First-principles data

[PBE] AlCu2InO4 [P-3m1], uniaxial [0001] strain of -1.5%: unit-cell parameter a = 3.129 angstrom, c = 11.49 angstrom, crystal density = 5.674 g/cm³, ⟨d_NN⟩ = 1.905 angstrom, smallest first-neighbour distance of indium = 2.150 angstrom, longest In–X distance (X = first-shell neighbor) = 2.150 angstrom
[PBEsol] baddeleyite-type HfO2, at a pressure of 5 GPa: unit-cell parameter a = 5.040 angstrom, cell parameter along the b axis = 5.186 angstrom, c = 5.172 angstrom, crystal density = 10.47 g/cm³, ⟨d_NN⟩ = 2.064 angstrom, smallest first-neighbour distance of hafnium = 2.035 angstrom; vs observed: HfO2 (P21/c): a = 5.117, b = 5.175, c = 5.291 Å (on the paper's own axes); HfO2 (monoclinic, baddeleyite type, P21/c) at ambient pressure: density = 10.108 g/cm³ (298 K, X-ray density)
[PBE] NbO6SnSrTi [F-43m], at a pressure of 2.5 GPa: unit-cell parameter a = 7.972 angstrom, crystal density = 5.809 g/cm³, ⟨d_NN⟩ = 2.151 angstrom, smallest first-neighbour distance of niobium = 2.006 angstrom, longest Nb–X distance (X = first-shell neighbor) = 2.006 angstrom, volume change = -1.407 %
[PBEsol] α-CuInSe2, -0.75% biaxial strain parallel to (001): unit-cell parameter a = 5.719 angstrom, c = 11.71 angstrom, crystal density = 5.830 g/cm³, ⟨d_NN⟩ = 2.445 angstrom, smallest first-neighbour distance of selenium = 2.389 angstrom, longest Se–X distance (X = first-shell neighbor) = 2.615 angstrom; vs observed: unstrained CuInSe2 (I-42d): density = 5.75 g/cm³; unstrained CuInSe2 (chalcopyrite, I-42d): a = 5.784, c = 11.614 Å (300 K, slightly In-rich, X-ray powder diffraction)